Simulation summary

formula; space group; system; theory; remark; result; expt.
defect chalcopyrite mercury thiogallate; -; substitutional cadmium on the mercury site, 1-in-5 replacement; HSE06@PBE; -; "calculated widest band gap in the vicinity of the Fermi level 2.720 eV; calculated energy gap between occupied and unoccupied states 2.720 eV"; undoped HgGa2S4 (I-4): band gap 2.79 eV (300 K, data interpreted as indirect gap, unpolarized, optical measurements)
Na4PBr; R-3m; substitutional tellurium on the bromine site, 1-in-4 replacement; PBE0; doubtful; "calculated widest band gap in the vicinity of the Fermi level 0.974 eV; cell spin magnetic moment 0.000 Bohr magnetons; max. atomic spin moment ms 0.000 Bohr magnetons"; -
W4S7Te; P3m1; -; r2SCAN+rVV10; -; "calculated widest band gap in the vicinity of the Fermi level 0.373 eV; calculated energy gap between occupied and unoccupied states 0.373 eV"; -
InAlN2; P3m1; neutral vacancy on the aluminum sublattice (site 2 of 2), simulation box of 32 atoms; revTPSS; doubtful: the moment doesn't fit the electron count, so bands are partly filled on this k-mesh; "calculated widest band gap in the vicinity of the Fermi level 0.667 eV; calculated energy gap between occupied and unoccupied states 0.000 eV"; Al0.5In0.5N (alloy, wurtzite, P63mc): optical gap 2.56 eV (film, sputtered on sapphire, degenerate n-type 10^20-10^21 cm-3, Burstein-Moss shifted)
WMoS2Se2; P3m1; -; rSCAN; -; "calculated widest band gap in the vicinity of the Fermi level 0.637 eV; calculated energy gap between occupied and unoccupied states 0.637 eV"; WMoS2Se2 (alloy, P63/mmc): optical gap 1.74 eV (nanostructure, UV-Vis absorbance)
WMo3S8; Pmm2; Se substituting for S (site 1 of 4), 1 in 16; PBE0@PBE; -; "calculated widest band gap in the vicinity of the Fermi level 1.948 eV; calculated energy gap between occupied and unoccupied states 1.948 eV"; -
CaCH2O3Cl; C2/m; Sc substituting for Ca, 1 in 4; SCAN; -; "calculated widest band gap in the vicinity of the Fermi level 3.151 eV; calculated energy gap between occupied and unoccupied states 0.719 eV"; -
silica; I4/mcm; neutral silicon self-interstitial, simulation box of 24 atoms; PBE0@PBE; doubtful; calculated widest band gap in the vicinity of the Fermi level 3.986 eV; undoped SiO2 (amorphous): band gap 8.9 eV (approximate)